Calculations on trigonal Hf<sub>2</sub>S<sub>3</sub>Se<sub>3</sub>Zr (space group P3m1, trigonal) (pressure: 0.5 GPa) with LDA (remark: doubtful: the gap is so narrow that the bands may be crossed or inverted) yield a theoretical minimum direct energy gap of 0.809 eV.

Calculations on rhombohedral Au<sub>3</sub>KNa<sub>2</sub>P<sub>2</sub> (space group R-3m, rhombohedral) (sheared by +1.5% between the [1-100] and [0001] axes) with r2SCAN+SOC yield a theoretical minimum direct energy gap of 0.497 eV.

With HISS, we obtain for monoclinic BrCl<sub>3</sub>Fr<sub>6</sub>H<sub>2</sub> (space group Cm, monoclinic) (ε<sub>biax</sub> = -3% in the (100) plane) a theoretical minimum direct energy gap of 4.019 eV, an elastic strain energy of 3.877 meV per atom and a ⟨σ<sub>∥</sub>⟩ (tension positive) of -0.497 GPa.

With DD-RSH-CAM, we obtain for monoclinic AgCNS (space group C2/c, monoclinic) (sheared by +4.5% between the [010] and [100] axes) a theoretical minimum direct energy gap of 4.815 eV.

Calculations on rhombohedral ordered Ba<sub>0.5</sub>Sr<sub>0.5</sub>Te (space group R-3m, rhombohedral) with MN15-L yield a theoretical minimum direct energy gap of 2.256 eV.

Calculations on tetragonal AgAl<sub>2</sub>CuTe<sub>4</sub> (space group I-4, tetragonal) (ε<sub>biax</sub> = +1% in the (100) plane) with CAM-B3LYP yield a theoretical minimum direct energy gap of 4.498 eV.

Calculations on orthorhombic silicon disulfide (ε_[100] = -1.5%, uniaxial) with DD-RSH-CAM yield a theoretical minimum direct energy gap of 5.557 eV.

With mBEEF, we obtain for orthorhombic AsIn<sub>3</sub>PSb (space group C222<sub>1</sub>, orthorhombic) a theoretical minimum direct energy gap of 0.172 eV.

With HSE06, we obtain for orthorhombic ordered In<sub>0.5</sub>Al<sub>0.5</sub>As<sub>0.5</sub>Sb<sub>0.5</sub> (space group Pmm2, orthorhombic) (ε_[010] = +1.2%, uniaxial) a theoretical minimum direct energy gap of 0.692 eV.

With HSE06, we obtain for tetragonal ordered In<sub>0.5</sub>Ga<sub>0.5</sub>N (space group I-42d, tetragonal) (ε<sub>biax</sub> = -0.5% in the (001) plane) a theoretical minimum direct energy gap of 1.552 eV. Experiment gives In0.5Ga0.5N (alloy, wurtzite, P63mc) a band gap of 1.75 eV (film, 295 K, optical absorption).

Calculations on double perovskite barium zinc tungstate (ε<sub>biax</sub> = +2.4% in the (110) plane) with DD-RSH-CAM yield a theoretical minimum direct energy gap of 5.593 eV.

Calculations on CaSeO4 (space group I41/amd) with HISS+SOC yield a theoretical minimum direct energy gap of 6.965 eV.

Calculations on trigonal ordered Mg<sub>0.75</sub>Zn<sub>0.25</sub>O (space group P3m1, trigonal) (ε_[0001] = -2%, uniaxial) with r2SCAN yield a theoretical minimum direct energy gap of 2.740 eV.

Calculations on trigonal Mg<sub>3</sub>PbSeTe<sub>3</sub> (space group P3m1, trigonal) (at the lattice parameters of HgMg<sub>3</sub>SeTe<sub>3</sub>) with AK13 yield a theoretical minimum direct energy gap of 2.591 eV.

With HSEsol+SOC, we obtain for cubic perovskite barium zirconate a theoretical minimum direct energy gap of 4.820 eV. When it is measured, the smallest direct gap is 4.89 eV (cubic perovskite, UV-visible transmittance).

With evGW0@r2SCAN, we obtain for K2HfCl4Br2 (space group I4/m) (on the lattice of Rb2HfCl4Br2) a theoretical minimum direct energy gap of 7.112 eV.

With TASK, we obtain for orthorhombic AlBGaSb<sub>3</sub> (space group C222<sub>1</sub>, orthorhombic) a theoretical minimum direct energy gap of 1.077 eV.

Calculations on tetragonal AuInS<sub>2</sub> (space group I-42d, tetragonal) (at the lattice parameters of AgInS<sub>2</sub>) with HSE06 yield a theoretical minimum direct energy gap of 0.338 eV.

With evGW0@r2SCAN, we obtain for tetragonal Mg<sub>3</sub>S<sub>4</sub>Se<sub>2</sub>Zn<sub>3</sub> (space group P4mm, tetragonal) a theoretical minimum direct energy gap of 2.143 eV.

With DD-RSH-CAM+SOC, we obtain for rhombohedral GaLuO<sub>3</sub> (space group R32, rhombohedral) a theoretical minimum direct energy gap of 6.459 eV.

With r2SCAN+D3(BJ), we obtain for monoclinic Pt<sub>2</sub>S<sub>2</sub>Se<sub>4</sub>Zr (space group Cm, monoclinic) a theoretical minimum direct energy gap of 0.967 eV.

With HSE06, we obtain for tetragonal ordered Ga<sub>0.2</sub>Al<sub>0.8</sub>P (space group I-4, tetragonal) a theoretical minimum direct energy gap of 2.801 eV.

Calculations on cubic SrAl<sub>2</sub>O<sub>4</sub> (strontium aluminate) (space group Fd-3m, cubic) with DD-RSH-CAM yield a theoretical minimum direct energy gap of 7.336 eV. Experimentally, SrAl2O4 (P21) has a band gap of 6.5 eV.

With r2SCAN, we obtain for orthorhombic ordered Hf<sub>0.5</sub>Zr<sub>0.5</sub>O<sub>2</sub> (space group Pmn2<sub>1</sub>, orthorhombic) (ε_[100] = +1.5%, uniaxial) a theoretical minimum direct energy gap of 3.841 eV.

With HSE06+D3(BJ), we obtain for rhombohedral SnS<sub>2</sub> (tin disulfide) (space group R-3m, rhombohedral) (biaxially strained by +1.6% in the (0001) plane, cell otherwise fixed) a theoretical minimum direct energy gap of 2.519 eV, an elastic strain energy of 6.167 meV per atom and a ⟨σ<sub>∥</sub>⟩ (tension positive) of 2.739 GPa. Experiment gives unstrained SnS2 (P-3m1) a smallest direct gap of 2.88 eV (optical measurement).

Calculations on tetragonal ordered Zn<sub>2</sub>Sn<sub>0.5</sub>Si<sub>0.5</sub>O<sub>4</sub> (space group I-4, tetragonal) with ωB97X yield a theoretical minimum direct energy gap of 8.584 eV.

With DD-r2SCANH, we obtain for cubic Li<sub>3</sub>N (lithium nitride) (space group Pm-3m, cubic) a theoretical minimum direct energy gap of 3.155 eV.

With HSE06, we obtain for monoclinic Mg<sub>2</sub>TiO<sub>4</sub> (magnesium orthotitanate) (space group C2/m, monoclinic) (at the lattice parameters of Mg<sub>2</sub>HfO<sub>4</sub>) a theoretical minimum direct energy gap of 4.144 eV.

Calculations on trigonal O<sub>8</sub>P<sub>2</sub>PbZr (space group P-3m1, trigonal) with r2SCANh+SOC yield a theoretical minimum direct energy gap of 5.078 eV.

Calculations on orthorhombic SeSn<sub>3</sub>SrTe<sub>3</sub> (space group Amm2, orthorhombic) with HSE06 yield a theoretical minimum direct energy gap of 0.532 eV and a harmonic average of the effective mass of holes over crystal directions of 0.071 m_0.

Calculations on BaCaCdTe3 (space group Cmcm) with HSE06 yield a theoretical minimum direct energy gap of 2.364 eV.

With HSE06, we obtain for triclinic ordered Cd<sub>0.5</sub>Zn<sub>0.5</sub>SiSb<sub>0.5</sub>P<sub>1.5</sub> (space group P1, triclinic) (pressure: 8 GPa) a theoretical minimum direct energy gap of 1.460 eV.